Calculations on PtRh<sub>2</sub>Hf [No. 123] (in the unit cell of HfRh<sub>2</sub>Ni) with hybrid DFT (HSE06) (remark: without LO-TO splitting) yield a maximum zone-center phonon frequency (no LO-TO splitting) of 252 cm⁻¹. Calculations on Sn<sub>2</sub>PtSrSi [No. 107] with PET-OMat-S (machine-learned potential) (remark: without LO-TO splitting) yield a maximum zone-center phonon frequency (no LO-TO splitting) of 354 cm⁻¹. Calculations on K2AlO2F [P-3m1] with PET-OMat-S (machine-learned potential) (remark: without LO-TO splitting) yield a maximum zone-center phonon frequency (no LO-TO splitting) of 634 cm⁻¹. Calculations on Sc3In3YN7 [R3m] with PET-OMAD-S (machine-learned potential) (remark: without LO-TO splitting) yield a maximum zone-center phonon frequency (no LO-TO splitting) of 603 cm⁻¹. Calculations on Pt<sub>5</sub>PdCo<sub>2</sub> [No. 139] (uniaxial strain ∥ [001]: +2.4%) with MACE-MPA-0 (machine-learned potential) (remark: without LO-TO splitting) yield a maximum zone-center phonon frequency (no LO-TO splitting) of 219 cm⁻¹. Calculations on LuBaO<sub>6</sub>I [No. 149] (+3% equibiaxial strain in (0001), other strain components zero) with DFT-PBEsol (remark: without LO-TO splitting) yield a maximum zone-center phonon frequency (no LO-TO splitting) of 639 cm⁻¹. Calculations on Sc3ZrCu2 [P4/mmm] (+2.4% biaxial strain in the (001) plane, other dimensions held) with PET-OMat-S (machine-learned potential) (remark: without LO-TO splitting) yield a maximum zone-center phonon frequency (no LO-TO splitting) of 194 cm⁻¹. Calculations on LuK<sub>3</sub>BrCl<sub>5</sub> [No. 1] with DFT-PBEsol (remark: without LO-TO splitting) yield a maximum zone-center phonon frequency (no LO-TO splitting) of 263 cm⁻¹. With DFT-PBEsol, we obtain for B20 cobalt monosilicide [No. 198] (remark: without LO-TO splitting) a maximum zone-center phonon frequency (no LO-TO splitting) of 437 cm⁻¹. Measurements on it find a highest zone-centre phonon of 423.4 cm⁻¹ (B20 cubic, single crystal, 40 K, inelastic neutron scattering). Calculations on NbHfZrN<sub>3</sub> [No. 156] with PET-OMat-S (machine-learned potential) (remark: without LO-TO splitting) yield a maximum zone-center phonon frequency (no LO-TO splitting) of 520 cm⁻¹. Calculations on Ta3Ni [P4/mmm] with DFT (r2SCAN) (remark: without LO-TO splitting) yield a maximum zone-center phonon frequency (no LO-TO splitting) of 187 cm⁻¹. Calculations on NiPt<sub>4</sub>Co [No. 123] with EAM (force field) (remark: without LO-TO splitting) yield a maximum zone-center phonon frequency (no LO-TO splitting) of 237 cm⁻¹. With DFT-PBEsol, we obtain for AlGa<sub>2</sub>InAs<sub>4</sub> [No. 111] (remark: without LO-TO splitting) a maximum zone-center phonon frequency (no LO-TO splitting) of 348 cm⁻¹. Calculations on HfSn2S4Se2 [P-3m1] with BEEF-vdW (remark: without LO-TO splitting) yield a maximum zone-center phonon frequency (no LO-TO splitting) of 320 cm⁻¹. Calculations on Zr<sub>4</sub>CN [No. 119] with PET-OMAD-S (machine-learned potential) (remark: without LO-TO splitting) yield a maximum zone-center phonon frequency (no LO-TO splitting) of 579 cm⁻¹. Calculations on Zn<sub>2</sub>Ti<sub>3</sub>Hf [No. 99] with PET-OMat-S (machine-learned potential) (remark: without LO-TO splitting) yield a maximum zone-center phonon frequency (no LO-TO splitting) of 270 cm⁻¹. With PET-OMAD-S (machine-learned potential), we obtain for Ag2HgGeSSe3 [Cm] (+1% biaxial strain in the (001) plane) (remark: without LO-TO splitting) a maximum zone-center phonon frequency (no LO-TO splitting) of 334 cm⁻¹. Calculations on Pt<sub>2</sub>HfO<sub>6</sub> [No. 162] with DFT (r2SCAN) (remark: without LO-TO splitting) yield a maximum zone-center phonon frequency (no LO-TO splitting) of 754 cm⁻¹. With SevenNet-l3i5 (machine-learned potential), we obtain for MgLaCo2P2 [P-3m1] (remark: without LO-TO splitting) a maximum zone-center phonon frequency (no LO-TO splitting) of 345 cm⁻¹. With DFT (r2SCAN), we obtain for BiZn<sub>3</sub>ClI<sub>2</sub> [No. 6] (remark: without LO-TO splitting) a maximum zone-center phonon frequency (no LO-TO splitting) of 215 cm⁻¹. With DFT (r2SCAN), we obtain for Ni<sub>3</sub>Ru [No. 139] (remark: without LO-TO splitting) a maximum zone-center phonon frequency (no LO-TO splitting) of 284 cm⁻¹. With DFT-PBEsol, we obtain for PtRhWV [No. 47] (+4.5% [100]/[001] shear strain) (remark: without LO-TO splitting) a maximum zone-center phonon frequency (no LO-TO splitting) of 259 cm⁻¹. Calculations on SnRuMg [No. 47] (in the unit cell of MgRuGa) with DFT-PBEsol (remark: without LO-TO splitting) yield a maximum zone-center phonon frequency (no LO-TO splitting) of 375 cm⁻¹. Calculations on cubic perovskite MoBaO<sub>3</sub> [No. 221] (uniaxial [111] strain of -3%, laterally clamped) with DFT-PBEsol (remark: without LO-TO splitting) yield a maximum zone-center phonon frequency (no LO-TO splitting) of 613 cm⁻¹. With DFT (r2SCAN), we obtain for CdBaBO<sub>3</sub>F [No. 174] (in the unit cell of BaZnBO<sub>3</sub>F) (remark: without LO-TO splitting) a maximum zone-center phonon frequency (no LO-TO splitting) of 1308 cm⁻¹. With DFT (r2SCAN), we obtain for SnRh<sub>2</sub>Ba [No. 166] (uniaxial [0001] strain of +1.5%, laterally clamped) (remark: without LO-TO splitting) a maximum zone-center phonon frequency (no LO-TO splitting) of 210 cm⁻¹. With DFT-PBEsol, we obtain for ScSbNi<sub>2</sub>O<sub>6</sub> [No. 146] ((11-20) biaxial strain, ε = -0.5%) (remark: not the ground state; without LO-TO splitting) a maximum zone-center phonon frequency (no LO-TO splitting) of 668 cm⁻¹. In the lab, unstrained ScSbNi2O6 (R3) shows a highest zone-centre phonon of 723 cm⁻¹ (polycrystal, unpolarised Raman). Calculations on MgCu<sub>2</sub>GeS<sub>2</sub>Te<sub>2</sub> [No. 42] with SevenNet-l3i5 (machine-learned potential) (remark: without LO-TO splitting) yield a maximum zone-center phonon frequency (no LO-TO splitting) of 310 cm⁻¹. With DFT-PBEsol, we obtain for MnTi<sub>4</sub>Hf [No. 12] (-3.6% equibiaxial strain in (001), other strain components zero) (remark: without LO-TO splitting) a maximum zone-center phonon frequency (no LO-TO splitting) of 315 cm⁻¹. With hybrid DFT (HSE06), we obtain for B19 TiAu [Pmma] (remark: without LO-TO splitting) a maximum zone-center phonon frequency (no LO-TO splitting) of 225 cm⁻¹. With DFT (r2SCAN), we obtain for Al<sub>2</sub>Ga<sub>3</sub>In<sub>3</sub>As<sub>8</sub> [No. 160] (remark: without LO-TO splitting) a maximum zone-center phonon frequency (no LO-TO splitting) of 376 cm⁻¹. Calculations on Sn<sub>2</sub>NiRuTa<sub>2</sub> [No. 122] with DFT-PBEsol (remark: without LO-TO splitting) yield a maximum zone-center phonon frequency (no LO-TO splitting) of 256 cm⁻¹.